SnBi2Te4, free-standing 2D crystal, on the lattice of GeBi2Te4; HSE06@PBE; calculated minimum direct band gap: 1.165 eV
SnPtS4 in C2/m, -1.5% biaxial strain in the (001) plane; PBE+D3(BJ); calculated minimum direct band gap: 1.323 eV
ZnGePAs in I212121, -2% uniaxial strain along [010]; PBE; calculated minimum direct band gap: 0.529 eV
PbZnSSe in P3m1, +1.5% uniaxial strain along [1-100], other dimensions held; PBE+D3(BJ); calculated minimum direct band gap: 0.304 eV
PbCl2-type calcium difluoride; PBE; calculated minimum direct band gap: 7.470 eV; vs lab value: CaF2 (Fm-3m): smallest direct gap 12.1 eV (far-UV reflectance)
ScGaAlN3 in I4mm; PBE; calculated minimum direct band gap: 0.876 eV
PtPdSe3S in P21, -3% uniaxial strain along [010]; HSE06@PBE; calculated minimum direct band gap: 1.644 eV
In2GaSc3N6 in Cm, on the lattice of In2GaAl3N6; PBEsol; calculated minimum direct band gap: 2.225 eV
ordered Ge0.5Si2.5N4 in Pm; PBE0@PBE; calculated minimum direct band gap: 6.364 eV
β-quartz germanium oxide in P6222; B3LYP; calculated minimum direct band gap: 5.546 eV; vs lab value: GeO2 (rutile, P42/mnm): band gap 4.68 eV (10 K, optical absorption)
ferroelectric lithium metaniobate; PBEsol; calculated minimum direct band gap: 3.525 eV; vs lab value: smallest direct gap 4.0 eV (single crystal, 298 K, direct transition)
K2SnGeCl6 in Pm, -1.5% biaxial strain in the (100) plane; HSE06@PBE; calculated minimum direct band gap: 3.998 eV
HfSO5 in Pnma; r2SCAN; calculated minimum direct band gap: 4.821 eV
Ge2PbC3 in P3m1, -2.25% uniaxial strain along [0001]; LDA (remark: doubtful: the gap is so narrow that the bands may be crossed or inverted); calculated minimum direct band gap: 0.771 eV
ordered In0.75Ga0.25Te, free-standing 2D crystal; HSE06@PBE; calculated minimum direct band gap: 1.914 eV
Al5InGa2Sb2As6 in Pm, +2% uniaxial strain along [010], other dimensions held; PBEsol; calculated minimum direct band gap: 0.580 eV